{"compound": "GeSe4Sn", "space_group": "No. 112", "method": "HISS", "average volume per atom [A^3/atom]": 29.0}
{"compound": "InAl3As2SbP", "space_group": "Pm", "method": "DFT (PBEsol)", "average volume per atom [A^3/atom]": 24.9}
{"compound": "Pd7Ti", "space_group": "No. 139", "method": "vdW-DF2", "average volume per atom [A^3/atom]": 16.7}
{"compound": "GeRu6SiZn4", "space_group": "No. 12", "method": "DFT (PBEsol)", "average volume per atom [A^3/atom]": 13.1}
{"compound": "AlLaZn", "space_group": "No. 187", "method": "hybrid DFT (HSE06)", "average volume per atom [A^3/atom]": 24.1}
{"compound": "BCl3", "space_group": "No. 176", "system": "at 2 GPa", "method": "r2SCAN+D3(BJ)-ATM", "average volume per atom [A^3/atom]": 21.9, "measured": "BCl3 (P63/m) at ambient pressure: volume = 26.21 Å³/atom (diffraction)"}
{"compound": "Ga2Al2B2Sb3P3", "space_group": "C2", "method": "DFT-LDA", "average volume per atom [A^3/atom]": 20.2}
{"compound": "Cu3Sn4", "space_group": "No. 12", "method": "DFT (PBEsol)", "average volume per atom [A^3/atom]": 19.7}
{"compound": "CoNiSi3V", "space_group": "No. 24", "method": "PET-OMat-S (machine-learned potential)", "average volume per atom [A^3/atom]": 13.2}
{"compound": "Pt5Ti", "space_group": "No. 65", "method": "SevenNet-0 (machine-learned potential)", "average volume per atom [A^3/atom]": 15.6}
{"compound": "AuCuSn", "space_group": "No. 129", "method": "BEEF-vdW", "average volume per atom [A^3/atom]": 20.9}
{"compound": "BCu3S4", "space_group": "No. 121", "method": "MACE-MPA-0 (machine-learned potential)", "average volume per atom [A^3/atom]": 16.1}
{"compound": "AlBaGaSe4", "space_group": "No. 125", "method": "DFT (PBEsol)", "average volume per atom [A^3/atom]": 28.0}
{"compound": "CsLi2Cl3", "space_group": "Immm", "method": "hybrid DFT (HSE06)", "average volume per atom [A^3/atom]": 24.7}
{"compound": "Al2As2Ga3P3", "space_group": "No. 160", "method": "DFT (PBEsol)", "average volume per atom [A^3/atom]": 21.2}
{"compound": "Be4Hg2S3Se3", "space_group": "No. 156", "method": "hybrid DFT (HSE06)", "average volume per atom [A^3/atom]": 19.2}
{"compound": "L10 AlMn", "system": "-1.6% biaxial strain in the (110) plane", "method": "SevenNet-l3i5 (machine-learned potential)", "average volume per atom [A^3/atom]": 13.0}
{"compound": "AgLaYZn", "space_group": "No. 216", "method": "MS2", "average volume per atom [A^3/atom]": 24.9}
{"compound": "K2MgS4Si", "space_group": "No. 121", "method": "MACE-MPA-0 (machine-learned potential)", "average volume per atom [A^3/atom]": 24.2}
{"compound": "Ta3NbVN5", "space_group": "P3m1", "method": "HISS", "average volume per atom [A^3/atom]": 10.1}
{"compound": "AlN3ScY", "space_group": "No. 156", "method": "PET-OMAD-S (machine-learned potential)", "average volume per atom [A^3/atom]": 11.2}
{"compound": "Nb2RuCu", "space_group": "Fm-3m", "method": "r2SCAN+rVV10", "average volume per atom [A^3/atom]": 15.4}
{"compound": "MoRu2", "space_group": "No. 194", "method": "PET-OMat-S (machine-learned potential)", "average volume per atom [A^3/atom]": 14.4}
{"compound": "Cd3HgTe6Zn2", "space_group": "No. 156", "system": "at 1.5 GPa", "method": "HISS+SOC", "average volume per atom [A^3/atom]": 31.6}
{"compound": "RhTa2Zr2", "space_group": "No. 139", "method": "DFT (PBEsol)", "average volume per atom [A^3/atom]": 18.2}
{"compound": "MoS3Se5W3", "space_group": "No. 156", "system": "+1% biaxial strain in the (0001) plane", "method": "PET-OMAD-S+D3(BJ) (machine-learned potential)", "average volume per atom [A^3/atom]": 18.2}
{"compound": "Ga4SeTe3", "space_group": "No. 156", "system": "at 1.5 GPa", "method": "r2SCAN+D3(BJ)", "average volume per atom [A^3/atom]": 27.6}
{"compound": "NbO4Y", "space_group": "No. 12", "method": "optPBE-vdW", "average volume per atom [A^3/atom]": 15.6, "measured": "NbO4Y (C2/c): volume = 12.22 Å³/atom (diffraction)"}
{"compound": "ZrSe5", "space_group": "Cmcm", "system": "-1.6% uniaxial strain along [001]", "method": "rVV10", "average volume per atom [A^3/atom]": 26.9}
{"compound": "MoO4Sn", "space_group": "No. 109", "method": "DFT (r2SCAN)", "remark": "not the ground state", "average volume per atom [A^3/atom]": 11.8}
{"compound": "La2O7Zr2", "space_group": "No. 12", "method": "DFT (PBEsol)", "average volume per atom [A^3/atom]": 17.9, "measured": "La2O7Zr2 (Fd-3m): volume = 14.26 Å³/atom (diffraction)"}
{"compound": "CdSSe3Te2Zn5", "space_group": "No. 8", "method": "Stillinger-Weber (force field)", "average volume per atom [A^3/atom]": 25.0}